We ran r2SCAN on SnI2·2H2O [I-4m2] (remark: or more) and found that its heaviest principal electron mass is 50 mₑ and its highest hole effective mass in any crystal direction is 50 mₑ.

We ran r2SCAN on LiMnP [No. 129] and found that its D_calc is 3.14 g/cm³, its energy relative to the most stable decomposition products is -109 meV/atom and its E_coh is 3.50 eV per atom. Experiment gives it a density of 3.05 g/cm³ (LiMnP type, measured density).

We ran r2SCAN+rVV10 on InBr [No. 221] and found that its magnetic moment is 0.00 μB per atom.

We ran r2SCAN on NiAs-type AlP [P63/mmc] and found that its atomic volume is 16.0 Å³ per atom.

We ran r2SCAN+rVV10 with independent particles and HSE06's gap, where absorption reaches 1 per μm on Cd₃Zn₂(PO₄)₂ [No. 14] (remark: by direct transitions alone, 0.34 eV above the indirect gap) and found that its E(α = 1 μm⁻¹) is 2.30 eV.

We ran r2SCAN+rVV10 on Na₂PbCl₆ [No. 149] and found that its atomic volume is 26.3 Å³ per atom.

When ZrSe2 [R-3m] is calculated with HSE06+D3, the computed E_gap is 0.60 eV. Experimentally, ZrSe2 (P-3m1) has a band gap of 1.18 eV.

When Y₄SnCN₂ [No. 156] is calculated with PBE, the atomic volume is 18.6 Å³ per atom.

When Lu₃C₄I₂ [No. 12] is calculated with r2SCAN+rVV10, the E_form is -0.73 eV per atom.

When RhVO₄ [No. 109] (gap: own, wavelength: 589, thickness: 500) is calculated with r2SCAN, the optical anisotropy Δn (589 nm) is 1.172.

We ran the Bethe-Salpeter equation (on r2SCAN's bands) on delafossite CuScO₂ [No. 166] and found that its BSE binding energy of the lowest singlet exciton is 0.280 eV, its E(first bright exciton) − E(S1) is 0.000 meV, its total oscillator strength of the lowest bright exciton is 3.68 per nm³ and its polarization-maximized oscillator strength of the lowest bright excitonic transition is 5.5 per nm³. Experimentally, it has an exciton binding of 0.38 eV (the top of a reported range from 0.3 eV).

We ran PBEsol, quasi-harmonic to first order on Li₄Ti₁₁B₆O₁₂ [No. 150] and found that its direction-averaged linear CTE at 300 K from PBEsol is 8.9 ppm/°C, its average αL (PBEsol, 300–1000 K) is 11.2 ppm/°C, its thermodynamic Gruneisen parameter γth from PBEsol at T = 300 K is 1.59 and its thermal pressure coefficient αK_T at 300 K (PBEsol) is 5.33 MPa/K.

When CdI₃ [No. 59] is calculated with r2SCAN+D4, the D_calc is 4.73 g/cm³, the energy relative to the most stable decomposition products is 60 meV/atom and the Fermi-level density of states is 0.11 per eV per atom.

We ran r2SCAN on NiSi2P3 [Cm] (no spin) and found that its computed E_gap is 0.00 eV.

We ran r2SCAN on YThS₄Br [No. 25] and found that its CBM effective mass is 0.72 mₑ.

We ran r2SCAN on K₂Hg₃Sn₂F₁₂ [No. 12] and found that its magnetic moment is 0.00 μB per atom.